{"formula": "β-silicon carbide", "case": "substitutional vanadium impurity at the silicon site, doped with 3.7% vanadium", "xc": "r2SCAN meta-GGA", "remark": "doubtful: the run may have ended in a false, metastable or unconverged electronic or spin state", "calculated maximum bandgap in the neighbourhood of the Fermi energy [eV]": 1.376, "calculated ε(lowest unoccupied) − ε(highest occupied) [eV]": 0.000, "measured": "undoped SiC (3C, F-43m): band gap = 2.36 eV (298 K)"}
{"formula": "rhombohedral Cd6S4SeTe", "sg": "R3, #146", "xc": "DSH", "calculated maximum bandgap in the neighbourhood of the Fermi energy [eV]": 2.185, "calculated ε(lowest unoccupied) − ε(highest occupied) [eV]": 2.185}
{"formula": "orthorhombic VNbO5", "sg": "Pnma, #62", "xc": "DD-PBE0", "calculated maximum bandgap in the neighbourhood of the Fermi energy [eV]": 3.652, "calculated ε(lowest unoccupied) − ε(highest occupied) [eV]": 3.652}
{"formula": "alpha′-aluminum hydride", "case": "neutral vacancy on the hydrogen sublattice (V_H) (site 4 of 4), 72-atom supercell", "xc": "DFT (PBEsol)", "calculated maximum bandgap in the neighbourhood of the Fermi energy [eV]": 1.443, "calculated ε(lowest unoccupied) − ε(highest occupied) [eV]": 0.627, "measured": "undoped AlH3 (R-3c): optical gap = 3.72 eV (powder, UV-vis diffuse reflectance absorption edge)"}
{"formula": "orthorhombic AlGaBN3", "sg": "Cmc2_1, #36", "case": "neutral vacancy on the nitrogen sublattice (V_N) (site 1 of 3), 24-atom supercell", "xc": "HSE06 hybrid DFT", "remark": "doubtful: a missing or small moment may come from starting with too little spin, or none", "calculated maximum bandgap in the neighbourhood of the Fermi energy [eV]": 2.188, "calculated ε(lowest unoccupied) − ε(highest occupied) [eV]": 0.000, "total magnetization of the cell [μB]": 0.000, "largest single-site spin moment (m_max) [μB]": 0.000}
{"formula": "Ca3MgO4", "sg": "Pmmm", "xc": "MS-B86bl", "calculated maximum bandgap in the neighbourhood of the Fermi energy [eV]": 4.395, "calculated ε(lowest unoccupied) − ε(highest occupied) [eV]": 4.395}
{"formula": "orthorhombic In2Sc2Y3N7", "sg": "Imm2, #44", "case": "substitutional cadmium impurity at the indium site (Cd_In) (site 2 of 2), substitution level 1/4", "xc": "DFT (PBEsol)", "calculated maximum bandgap in the neighbourhood of the Fermi energy [eV]": 0.688, "calculated ε(lowest unoccupied) − ε(highest occupied) [eV]": 0.000}
{"formula": "orthorhombic HgCuSeBr", "sg": "Pmma, #51", "case": "substitutional antimony impurity at the mercury site (Sb_Hg) (site 2 of 2), substitution level 1/8", "xc": "r2SCAN+D3(BJ)", "calculated maximum bandgap in the neighbourhood of the Fermi energy [eV]": 0.626, "calculated ε(lowest unoccupied) − ε(highest occupied) [eV]": 0.000}
{"formula": "monoclinic ordered CdS0.75Se0.25", "sg": "Pm, #6", "xc": "HSE06 hybrid DFT", "calculated maximum bandgap in the neighbourhood of the Fermi energy [eV]": 1.904, "calculated ε(lowest unoccupied) − ε(highest occupied) [eV]": 1.904}
{"formula": "monoclinic VNaO2F2", "sg": "P2_1, #4", "case": "substitutional lead impurity at the sodium site (Pb_Na), substitution level 1/4", "xc": "HSE06 hybrid DFT", "calculated maximum bandgap in the neighbourhood of the Fermi energy [eV]": 1.795, "calculated ε(lowest unoccupied) − ε(highest occupied) [eV]": 0.000, "total magnetization of the cell [μB]": 1, "largest single-site spin moment (m_max) [μB]": 0.302}
{"formula": "rhombohedral Zn5CdTe6", "sg": "R3, #146", "xc": "HSE06 hybrid DFT", "calculated maximum bandgap in the neighbourhood of the Fermi energy [eV]": 2.043, "calculated ε(lowest unoccupied) − ε(highest occupied) [eV]": 2.043}
{"formula": "ordered InSe0.75S0.25", "case": "substitutional chlorine impurity at the sulfur site (Cl_S) (site 2 of 2) in a sheet, substitution level 1/4", "xc": "HSE06 hybrid DFT", "calculated maximum bandgap in the neighbourhood of the Fermi energy [eV]": 2.005, "calculated ε(lowest unoccupied) − ε(highest occupied) [eV]": 0.000}
{"formula": "tetragonal IrNaK2Cl6", "sg": "I4/m, #87", "case": "substitutional sulfur impurity at the chlorine site (S_Cl) (2-fold site), substitution level 1/18", "xc": "DFT (PBEsol)", "calculated maximum bandgap in the neighbourhood of the Fermi energy [eV]": 1.153, "calculated ε(lowest unoccupied) − ε(highest occupied) [eV]": 0.000}
{"formula": "pyrite-type GeN2", "xc": "SOGGA11", "calculated maximum bandgap in the neighbourhood of the Fermi energy [eV]": 3.006, "calculated ε(lowest unoccupied) − ε(highest occupied) [eV]": 3.006}
{"formula": "monoclinic Ga4SrO7", "sg": "C2/c, #15", "xc": "PBE0", "calculated maximum bandgap in the neighbourhood of the Fermi energy [eV]": 5.051, "calculated ε(lowest unoccupied) − ε(highest occupied) [eV]": 5.051}
{"formula": "monoclinic AgC4N3 (silver tricyanomethanide)", "sg": "Cm, #8", "case": "substitutional cobalt impurity at the silver site (Co_Ag), substitution level 1/4", "xc": "HSE06+D3(BJ)", "calculated maximum bandgap in the neighbourhood of the Fermi energy [eV]": 2.526, "calculated ε(lowest unoccupied) − ε(highest occupied) [eV]": 2.526, "total magnetization of the cell [μB]": 2, "largest single-site spin moment (m_max) [μB]": 1.947}
{"formula": "KAgC2", "sg": "P4/mmm", "xc": "HSE06 hybrid DFT", "calculated maximum bandgap in the neighbourhood of the Fermi energy [eV]": 3.417, "calculated ε(lowest unoccupied) − ε(highest occupied) [eV]": 3.417}
{"formula": "alpha-cadmium diphosphide", "case": "substitutional tin impurity at the phosphorus site (Sn_P) (site 2 of 2), substitution level 1/16", "xc": "HSE06 hybrid DFT", "calculated maximum bandgap in the neighbourhood of the Fermi energy [eV]": 1.198, "calculated ε(lowest unoccupied) − ε(highest occupied) [eV]": 0.000, "measured": "undoped CdP2 (phase not stated): band gap = 2.02 eV"}
{"formula": "tetragonal KMgCl3 (potassium magnesium chloride)", "sg": "P4/mbm, #127", "case": "substitutional selenium impurity at the chlorine site (Se_Cl) (4-fold site), substitution level 1/24", "xc": "OFR2", "calculated maximum bandgap in the neighbourhood of the Fermi energy [eV]": 3.020, "calculated ε(lowest unoccupied) − ε(highest occupied) [eV]": 0.553}
{"formula": "LiBaBi", "sg": "P63/mmc", "xc": "HISS", "calculated maximum bandgap in the neighbourhood of the Fermi energy [eV]": 1.309, "calculated ε(lowest unoccupied) − ε(highest occupied) [eV]": 1.309}
{"formula": "tetragonal GaAuSe2", "sg": "P4_2/m, #84", "xc": "MS0", "calculated maximum bandgap in the neighbourhood of the Fermi energy [eV]": 2.641, "calculated ε(lowest unoccupied) − ε(highest occupied) [eV]": 2.641}
{"formula": "tetragonal HfMgN2", "sg": "I4_1/amd, #141", "case": "substitutional zinc impurity at the magnesium site (Zn_Mg), substitution level 1/8", "xc": "TPSS", "calculated maximum bandgap in the neighbourhood of the Fermi energy [eV]": 0.928, "calculated ε(lowest unoccupied) − ε(highest occupied) [eV]": 0.928}
{"formula": "delafossite YCuO2", "sg": "R-3m", "xc": "vdW-DF-cx", "calculated maximum bandgap in the neighbourhood of the Fermi energy [eV]": 2.712, "calculated ε(lowest unoccupied) − ε(highest occupied) [eV]": 2.712, "measured": "YCuO2 (phase not stated): optical gap = 3.5 eV"}
{"formula": "trigonal ordered Cd0.5Zn0.5S", "sg": "P3m1, #156", "xc": "DFT-LDA", "calculated maximum bandgap in the neighbourhood of the Fermi energy [eV]": 1.194, "calculated ε(lowest unoccupied) − ε(highest occupied) [eV]": 1.194}
{"formula": "monoclinic TiLa2MgO6", "sg": "P2_1/c, #14", "case": "substitutional scandium impurity at the lanthanum site (Sc_La), substitution level 1/8", "xc": "r2SCAN meta-GGA", "calculated maximum bandgap in the neighbourhood of the Fermi energy [eV]": 3.706, "calculated ε(lowest unoccupied) − ε(highest occupied) [eV]": 3.706}
{"formula": "triclinic bismuth tantalate", "case": "substitutional nickel impurity at the bismuth site (Ni_Bi) (site 2 of 2), doped with 12.5% nickel", "xc": "HISS", "calculated maximum bandgap in the neighbourhood of the Fermi energy [eV]": 3.031, "calculated ε(lowest unoccupied) − ε(highest occupied) [eV]": 3.031, "total magnetization of the cell [μB]": 1, "largest single-site spin moment (m_max) [μB]": 0.924, "measured": "undoped BiTaO4 (P-1): band gap = 3.06 eV (powder, UV-vis diffuse reflectance)"}
{"formula": "tetragonal Al2Ga3N2P3", "sg": "I-4m2, #119", "case": "neutral nitrogen antisite on the phosphorus site (N_P) (next to 4 Ga), 50-atom supercell", "xc": "HSE06 hybrid DFT", "calculated maximum bandgap in the neighbourhood of the Fermi energy [eV]": 0.816, "calculated ε(lowest unoccupied) − ε(highest occupied) [eV]": 0.816}
{"formula": "tetragonal PdCs2I2Cl4", "sg": "I4/mmm, #139", "case": "substitutional strontium impurity at the cesium site (Sr_Cs), substitution level 1/8", "xc": "r2SCAN meta-GGA", "calculated maximum bandgap in the neighbourhood of the Fermi energy [eV]": 0.673, "calculated ε(lowest unoccupied) − ε(highest occupied) [eV]": 0.000}
{"formula": "Na2LiIrCl6", "sg": "R3", "xc": "HSE12s", "calculated maximum bandgap in the neighbourhood of the Fermi energy [eV]": 4.181, "calculated ε(lowest unoccupied) − ε(highest occupied) [eV]": 4.181}
{"formula": "rhombohedral SnRaF6", "sg": "R-3, #148", "case": "neutral vacancy on the fluorine sublattice (V_F), 24-atom supercell", "xc": "EV93", "calculated maximum bandgap in the neighbourhood of the Fermi energy [eV]": 2.984, "calculated ε(lowest unoccupied) − ε(highest occupied) [eV]": 1.011}
{"formula": "tetragonal CaWO4 (calcium tungstate)", "sg": "I4_1/a, #88", "case": "substitutional iron impurity at the tungsten site (Fe_W), doped with 25% iron", "xc": "LDA+U", "calculated maximum bandgap in the neighbourhood of the Fermi energy [eV]": 1.722, "calculated ε(lowest unoccupied) − ε(highest occupied) [eV]": 1.722}
{"formula": "triclinic CsH5P2O8", "sg": "P-1, #2", "xc": "r2SCAN meta-GGA", "calculated maximum bandgap in the neighbourhood of the Fermi energy [eV]": 6.364, "calculated ε(lowest unoccupied) − ε(highest occupied) [eV]": 6.364}